Computed values

Task: estimate the GGA-PBE result for In₅PAs₂Sb₂ in R3m, no. 160.
Answer: V/N 31.6 Å^3/atom

Q: What does WC give for the (110) surface of MgLuLi2 in Fm-3m (12.5 Å film)?
A: The mean density of states in a window of roughly ±0.2 eV centred on EF is 1.032 states/eV per atom.

Task: estimate the HSE result for a P-on-S substitution (next to 3 Cd and 1 Hg) in HgCd₂S₂Te in P3m1, no. 156 (1 out of 8).
Answer: calculated largest energy gap near the Fermi level 0.518 eV and calculated HOMO-LUMO gap 0.000 eV

Task: estimate the GGA-PBE result for the (010) surface of In3AlP4 in Cm (6.2 Å film).
Answer: surface energy σ 0.68 J/m^2

Task: estimate the r²SCAN result for neutral S on the Bi site in Bi₂O₂S in I4/mmm, no. 139 (25-site supercell, all Δμ = 0 relative to the elemental phases) (remark: doubtful: it includes the strain energy of another functional's geometry).
Answer: ΔEf 3.44 eV

Q: What does GGA-PBE give for a neutral Rb-site vacancy (8-fold site) in NbRb₃O₈ in I4̄2m, no. 121 (periodic cell with 24 atoms)?
A: The average outward breathing displacement of the defect's nearest neighbours is 0.057 Å and the largest displacement of a host atom is 0.213 Å.

Task: estimate the WC result for AlYSi in Cmcm, no. 63.
Answer: mean density of states in a window of roughly ±0.2 eV centred on EF 0.280 states/eV per atom

Task: estimate the PET-OMAD-S (machine-learned potential) result for neutral N on the C site in Ti₂CN in Pmmn, no. 59 (32-site supercell, all Δμ = 0 relative to the elemental phases).
Answer: ΔEf -2.02 eV

Task: estimate the r²SCAN result for the (101̄0) NbTa₂N₃ surface in P6̄2c, no. 190 (d_slab = 9.0 Å).
Answer: mean density of states in a window of roughly ±0.2 eV centred on EF 0.428 states/eV per atom

Task: estimate the PET-OMat-S (machine-learned potential) result for Nb₂HfC₃ in Immm, no. 71.
Answer: heat of formation -0.70 eV per atom

Q: What does GGA-PBEsol give for a Pb-on-Sb substitution in Bi₃Pt₂Sb in R3̄, no. 148 (1 out of 4)?
A: The energy of substitution is 0.60 eV.

Task: estimate the GGA-PBEsol result for the (100) NiCoFe surface in C2/m, no. 12 (d_slab = 6.0 Å).
Answer: work function 5.10 eV

Q: What does PBE+D3(BJ) give for a neutral Al-on-As antisite (next to 1 Al and 3 Ga) in GaAl2PAs2 in P3m1 (24-atom cell, from the pure elements) (remark: doubtful: it includes the strain energy of another functional's geometry)?
A: The ΔEf is 2.55 eV.

Q: What does GGA-PBEsol give for a neutral O vacancy in Rh2O3 in R-3c (40-atom cell, Rh-rich) (remark: doubtful: it includes the strain energy of another functional's geometry)?
A: The ΔEf is 1.90 eV.

Task: estimate the revPBE result for the (010) surface of RhPbBi in Ima2 (10.1 Å film).
Answer: work function 3.59 eV

Q: What does GGA-PBEsol give for the (001) surface of NiS in Fm-3m (4.7 Å film)?
A: The work function is 5.13 eV.

Q: What does GGA-PBEsol give for CuAu-ordered In₀.₅Al₀.₅As in P4̄m2, no. 115?
A: The unit-cell parameter a is 4.158 Å and the unit-cell edge length c is 5.874 Å.

Q: What does GFN1-xTB (tight binding) give for 1T-PtSe₂ (ε_biaxial = +1.6%, strain plane (0001))?
A: The mean density of states in a window of roughly ±0.4 eV centred on EF is 0.432 states/eV per atom.

Q: What does GGA-PBEsol give for the (11-20) surface of CsRbClI in R3m (5.1 Å film)?
A: The ionization potential (IP) is 5.35 eV.

Task: estimate the GGA-PBE result for bct C in I4/mmm.
Answer: highest zone-center phonon frequency of the computed cell 1302 cm-1 and direction-averaged hole mass mh (harmonic mean) 0.504 m_e
Experiment gives C (diamond, Fd-3m) a hole mass of 0.75 m_e (Hall effective mass).

Task: estimate the optB88-vdW result for the (100) orthorhombic PtSi surface (d_slab = 11.3 Å) (remark: doubtful: it includes the strain energy of another functional's geometry).
Answer: surface energy σ 1.58 J/m^2

Task: estimate the LDA result for a Sb-on-Mg substitution in ordered Mg₀.₅Zn₀.₅O in P4̄m2, no. 115 (1 out of 8).
Answer: unit-cell parameter a 3.257 Å, unit-cell edge length c 4.484 Å, mean distance between the dopant and its 4 nearest neighbours 2.162 Å and change in cell volume per atom 3.855 %

Task: estimate the GGA-PBE result for the neutral Rb self-interstitial in CaLi₂RbSe₄ in Cm, no. 8 (32-site supercell, all Δμ = 0 relative to the elemental phases) (remark: doubtful: it includes the strain energy of another functional's geometry).
Answer: ΔEf 1.31 eV

Task: estimate the GGA-PBEsol result for MgO₂ in R3̄m, no. 166.
Answer: calculated bandgap 2.41 eV
Experimentally, MgO2 (Pa-3) has an optical gap of 4.41 eV (nanostructure, UV-Vis absorption).